{"compound": "K₂NbSbO₆", "space_group": "Fm-3m, #225", "method": "vdW-DF3-opt1", "computed smallest direct gap [eV]": 2.358}
{"compound": "orthorhombic SiS2", "space_group": "Ibam", "system": "-0.75% uniaxial strain along [010]", "observed": "SiS2 (Ibam): a = 5.564 Å (structure determination, on the paper's own axes); unstrained SiS2 (Ibam): density = 2020 kg/m³ (298 K)", "method": "r2SCAN+D3(BJ)", "lattice constant a [Å]": 5.518, "lattice constant b [Å]": 9.508, "lattice constant c [Å]": 5.514, "density [g/cm³]": 2.117, "mean distance to the nearest neighbour [Å]": 2.128, "shortest distance from S to its first shell of neighbours [Å]": 2.128}
{"compound": "A15 trivanadium silicide", "space_group": "Pm-3n, #223", "system": "-0.8% uniaxial deformation along [111]", "observed": "unstrained V3Si (Pm-3n): volume = 13.15 Å³/atom (diffraction)", "method": "r²SCAN", "volume [Å³ per atom]": 12.8}
{"compound": "SrHfO₃ (strontium hafnate)", "space_group": "C2/m, #12", "observed": "SrHfO3 (Pnma): static permittivity = 31 (ceramic, at 1 MHz)", "method": "GGA-PBEsol", "static dielectric constant": 12.8}
{"compound": "Zn₂SSe", "space_group": "Pmn2₁, #31", "method": "r2SCANh", "computed smallest direct gap [eV]": 2.776}
{"compound": "AlB₂N₃", "space_group": "P3m1, #156", "system": "P = 2.5 GPa", "method": "HSE06+BSE", "refractive index at 589 nm with excitons": 2.210}
{"compound": "HfRuCoAl", "space_group": "F-43m, #216", "method": "RPA@PBEsol", "remark": "doubtful: it includes the strain energy of another functional's geometry", "formation energy [eV per atom]": -0.66}
{"compound": "B2 potassium hydride", "system": "biaxial ε_∥ = -1.2%, (001) plane", "method": "r²SCAN", "static dielectric constant": 9.3}
{"compound": "Li2BeSiTe4", "space_group": "I-4", "system": "at 2 GPa", "method": "HISS", "volume [Å³ per atom]": 25.7}
{"compound": "BaZn₂Ni", "space_group": "R-3m, #166", "method": "HSE", "computed band gap [eV]": 0.00}
{"compound": "Ba₂CaTa₂O₈", "space_group": "R-3m, #166", "method": "r²SCAN", "volume [Å³ per atom]": 16.7}
{"compound": "Zn₂SiO₄ (zinc silicate)", "space_group": "I-42m, #121", "method": "SevenNet-0+D3(BJ) (machine-learned potential)", "bulk modulus [GPa]": 94}
{"compound": "In₂Ga₂SSe₃", "space_group": "Pm, #6", "system": "biaxial ε_∥ = -1%, (001) plane", "method": "PET-OMat-S+D3(BJ) (machine-learned potential)", "volume [Å³ per atom]": 25.7}
{"compound": "VWCN", "space_group": "Pm, #6", "method": "MACE-MPA-0 (machine-learned potential)", "lowest optical phonon at the zone centre (negative if imaginary) [cm⁻¹]": 118.7}
{"compound": "ScNbRh₄", "space_group": "F-43m, #216", "method": "optPBE-vdW", "formation energy [eV per atom]": -0.40}
{"compound": "Hf₂N₂Se", "space_group": "Immm, #71", "system": "lattice parameters set to Hf₂N₂S values", "method": "HSE", "computed smallest direct gap [eV]": 2.945}